Calculated properties

cubic dicopper oxide (space group Pn-3m), +3% uniaxial strain along [111], other dimensions held by HSEsol -> computed band gap 1.92 eV [experiment: unstrained Cu2O (cuprite, Pn-3m): band gap 2.2 eV]
Cr6ZnGeC2 (space group P4/mmm) by DFT-LDA -> elastic stiffness coefficient c33 521.8 GPa, elastic stiffness coefficient c44 66.04 GPa
zinc-blende SiGe by DFT (PBEsol) -> lattice constant a 5.539 Å, calculated density 3.936 g cm⁻³, average nearest-neighbor distance 2.399 Å
tetragonal In5P3As2 (space group I-4m2) by PET-OMAD-S+D3(BJ) (machine-learned potential) -> volume per atom 25.7 Å3/atom
LuCu5 (space group F-43m), +1% biaxial strain in the (001) plane by PET-OMAD-S (machine-learned potential) -> volume per atom 13.7 Å3/atom
cubic NaLaFeTaO6 (space group F-43m) by DFT (PBEsol) -> net spin moment 0.10 Bohr magnetons per atom
hexagonal La3Ag3Si2Ge (space group P-6), +1% biaxial strain in the (0001) plane by DFT-LDA (remark: doubtful) -> N(E) within ~0.2 eV of EF 0.166 states/eV per atom
cubic lutetium dihydride, -1% biaxial strain in the (001) plane by PET-OMat-S (machine-learned potential) -> ΔE vs. the undeformed cell 0.871 meV atom⁻¹, average in-plane stress (tensile positive) -1.377 GPa
alpha-GeTe (space group R3m) by DFT (PBE) -> volume per atom 27.9 Å3/atom [experiment: GeTe (Fm-3m): volume 27.16 Å³/atom (diffraction)]
hexagonal WMoSe4 (space group P-6m2), +1.2% biaxial strain in the (0001) plane by PBE+D3(BJ) -> volume per atom 20.2 Å3/atom
rhombohedral Ag2TaNbO6 (space group R3) by DFT (PBE) -> elastic stiffness coefficient c11 183.3 GPa, elastic stiffness coefficient c12 112.9 GPa, elastic stiffness coefficient c13 53.65 GPa, elastic stiffness coefficient c33 98.30 GPa, elastic stiffness coefficient c44 -1.71 GPa
hexagonal TaVMo2Se8 (space group P-6m2) by optB88-vdW -> net spin moment 0.08 Bohr magnetons per atom
orthorhombic lanthanum aluminum oxide (space group Imma) by PBE+D3 -> computed smallest valence-to-conduction band gap at the same k-point 3.738 eV [experiment: LaAlO3 (R-3c): band gap 5.6 eV (single crystal, optical measurement)]
mercury(II) iodide, 2D sheet, on the lattice of CdI2 by r2SCAN meta-GGA -> electron affinity 4.68 eV
tetragonal Ba2SbNbO6 (space group P4/mmm) by MACE-MPA-0 (machine-learned potential) (remark: without LO-TO splitting) -> highest Γ-point phonon frequency 578 cm^-1
monoclinic W4S3Se5 (space group Pm) by PBE+D3(BJ) -> direction-averaged hole mass mh (harmonic mean) 0.745 m_e